{"compound": "copper dichloride", "space_group": "P1̄, no. 2", "method": "r²SCAN+rVV10", "magnetic moment [μB/atom]": 0.0}
{"compound": "yavapaiite-type BaHfO₈P₂", "method": "r2SCAN", "bulk modulus [GPa]": 63}
{"compound": "K₂Bi₈Se₁₃ (potassium bismuth selenide)", "space_group": "C2/m, no. 12", "method": "HSE06", "calculated least direct gap [eV]": 1.47, "experiment": "K2Bi8Se13 (β, P21/m): optical gap = 0.54 eV (approximate value, optical)"}
{"compound": "CuHg₂GaS₄ (copper mercury gallium sulfide)", "space_group": "I4̄2m, no. 121", "system": "(102) face", "method": "r2SCAN", "surface energy [J/m2]": 0.4}
{"compound": "LaNi₃Ge₂ (lanthanum nickel germanide)", "space_group": "P6₃/mmc, no. 194", "method": "r2SCAN", "shear modulus [GPa]": 39, "Young's modulus [GPa]": 107}
{"compound": "GeO₅Sc₂", "space_group": "C2/c, no. 15", "method": "r2SCAN", "electronic permittivity by r2SCAN": 3.67}
{"compound": "SSeSn₂", "space_group": "P2₁/c, no. 14", "system": "temperature: 600, bands: hse06, carriers: holes, doping: 19", "method": "phonons at Γ and the response to a field (r²SCAN+rVV10)", "static permittivity, as AMSET was given it": 29.1, "polar phonon's effective energy [meV]": 26}
{"compound": "Sr3GeO5", "space_group": "I4cm", "method": "an independent-particle absorption spectrum (r²SCAN, shifted to HSE06's gap)", "calculated height of the onset of absorption above the band gap [eV]": 0.25, "birefringence at 589 nm": 0.018, "refractive index at 589 nm": 1.83}
{"compound": "V₅Al₂C₃ (vanadium aluminum carbide)", "space_group": "R3̄m, no. 166", "method": "anisotropic Eliashberg theory in r²SCAN", "superconducting temperature by anisotropic Eliashberg theory in r2SCAN, with any correction for spin-orbit coupling [K]": 0.0}
{"compound": "intermetallic Li₂SrAg₂", "space_group": "I4/mmm, no. 139", "method": "r2SCAN", "volume [Å³/atom]": 24}
{"compound": "Hf₃CoGe₃ (hafnium cobalt germanide)", "space_group": "C2/m, no. 12", "method": "r2SCAN", "density [g/cm³]": 11.43, "energy above competing phases [meV/atom]": 4, "cohesive energy [eV/atom]": 5.73, "states at Fermi level [per eV per atom]": 0.39}
{"compound": "CaO₆PrSbSr", "space_group": "P1̄, no. 2", "method": "r2SCAN", "volume [Å³/atom]": 14}
{"compound": "La₃GaO₆ (lanthanum gallium oxide)", "space_group": "Cmc2₁, no. 36", "method": "Boltzmann equation in r²SCAN", "share of the lattice thermal conductivity that is tunnelling between modes at 300 K by the Boltzmann equation in r2SCAN [%]": 11.50, "ratio of the best direction's lattice thermal conductivity to the worst's at 300 K by the Boltzmann equation in r2SCAN": 1.66, "lattice thermal conductivity in its worst direction at 300 K by the Boltzmann equation in r2SCAN [W/(m K)]": 2.52, "mean width of the phonons, as a share of their frequency, at 300 K by the Boltzmann equation in r2SCAN [%]": 2.58, "mean lattice thermal conductivity at 300 K by the Boltzmann equation in r2SCAN [W/(m K)]": 3.22, "mean lattice thermal conductivity in r2SCAN at 300 K in grains of 20 nm [W/(m K)]": 1.46}
{"compound": "Mg4MnTe4Se", "space_group": "I-4", "method": "HSE06", "highest vibration at Γ, without the longitudinal shift, in HSE06 [cm⁻¹]": 282, "strength of the strongest infrared line in HSE06 [km/mol per formula unit]": 747, "strength per volume of all the infrared lines in HSE06 [km/mol per Å³]": 7.88, "share of the strongest infrared line in the strength of all, in HSE06 [%]": 30}
{"compound": "Sr₃Zr₂O₇ (strontium zirconium oxide)", "space_group": "I4/mmm, no. 139", "method": "r²SCANh", "calculated least direct gap [eV]": 4.86, "calculated band gap with spin-orbit coupling [eV]": 4.64, "density [g/cm³]": 5.19, "energy above competing phases [meV/atom]": 36}
{"compound": "LaCu₃S₃ (lanthanum copper sulfide)", "space_group": "R3̄, no. 148", "system": "(112̄6) face", "method": "r2SCAN", "surface energy [J/m2]": 0.5}
{"compound": "RuIr₂Te₆ (ruthenium iridium telluride)", "space_group": "C2/m, no. 12", "method": "r2SCAN", "remark": "metallic, and in good metals electrons carry most of the heat", "Debye mean of the sound speeds [km/s]": 2.72, "highest sound speed in any direction [km/s]": 5.04, "lowest sound speed in any direction [km/s]": 2.12, "acoustic impedance of a polycrystal [MRayl]": 40.9, "least lattice thermal conductivity at 300 K by Cahill's model [W/(m K)]": 0.58}
{"compound": "intermetallic AuCd₃", "space_group": "Pm3̄m, no. 221", "method": "r²SCAN, with independent particles", "film's extinction coefficient k at 193 nm": 1.32, "film's refractive index n at 193 nm": 0.66, "thickness for an optical density of 3 at 193 nm [nm]": 88}
{"compound": "intermetallic Ni₂MnGa", "space_group": "I4/mmm, no. 139", "system": "(112) face", "method": "r2SCAN", "work function [eV]": 4.7}
{"compound": "intermetallic BaRh₂Ga₂", "space_group": "Fddd, no. 70", "method": "r2SCAN", "bulk modulus [GPa]": 81}
{"compound": "matlockite-type neodymium oxide chloride", "method": "HSE06", "remark": "4f levels left out", "calculated least direct gap [eV]": 6.15, "experiment": "NdOCl (P4/nmm): band gap = 4.57 eV (nanostructure)"}
{"compound": "Mn3Si", "space_group": "Pm-3n", "system": "(210) surface", "method": "r2SCAN", "work function [eV]": 4.3}
{"compound": "CsCu₃TiSe₄ (cesium copper titanium selenide)", "space_group": "P2₁/m, no. 11", "system": "temperature: 300", "method": "PET-MAD, anharmonic (SCPH), static frequency at 300 K, on a structure that the potential relaxed and DFT didn't", "static frequency of the lowest optical mode at Γ at 300 K by SCPH in a learned potential [cm⁻¹]": 34}
{"compound": "Ag₈Se (silver selenide)", "space_group": "I4/mmm, no. 139", "system": "(101) face", "method": "r²SCAN+rVV10", "surface energy [J/m2]": 0.9}
{"compound": "CaGd₂O₄ (calcium gadolinium oxide)", "space_group": "Fd3̄m, no. 227", "method": "r2SCAN", "remark": "without scattering by spins", "lattice thermal conductivity along a at 300 K by the Boltzmann equation in r2SCAN [W/(m K)]": 12.12, "lattice thermal conductivity along b at 300 K by the Boltzmann equation in r2SCAN [W/(m K)]": 12.12, "lattice thermal conductivity along c at 300 K by the Boltzmann equation in r2SCAN [W/(m K)]": 12.12, "mean lattice thermal conductivity with one isotope of each element at 300 K by the Boltzmann equation in r2SCAN [W/(m K)]": 12.29, "lattice thermal conductivity in its best direction at 300 K by the Boltzmann equation in r2SCAN [W/(m K)]": 12.12}
{"compound": "Y3Au4Ga7", "space_group": "Immm", "method": "r2SCAN", "bulk modulus [GPa]": 97}
{"compound": "ClGe₂La₃", "space_group": "Immm, no. 71", "system": "(001) face", "method": "r2SCAN", "work function [eV]": 2.3}
{"compound": "cotunnite hafnium(IV) oxide", "space_group": "Pnma, no. 62", "method": "HSE06", "calculated least direct gap [eV]": 4.98, "experiment": "HfO2 (phase not stated): smallest direct gap = 5.9 eV"}
{"compound": "ZrCuGe", "space_group": "Pnma", "method": "r2SCAN", "phonon-limited resistivity at 300 K along the best direction [μΩ cm]": 23.37}
{"compound": "Mg5Cd6", "space_group": "Cmmm", "method": "r2SCAN", "bulk modulus [GPa]": 50}
{"compound": "Hf₂NiGe (hafnium nickel germanide)", "space_group": "P2₁/m, no. 11", "method": "r2SCAN", "width of the hyperbolic range of photon energy [eV]": 0.00, "chroma C*": 8, "lightness L*": 73, "redness a*": 5, "yellowness b*": 7, "least plasma energy over polarisations [eV]": 2.92}
{"compound": "Sc₃CoGe₃ (scandium cobalt germanide)", "space_group": "C2/m, no. 12", "method": "r2SCAN", "shear modulus [GPa]": 69, "Young's modulus [GPa]": 170}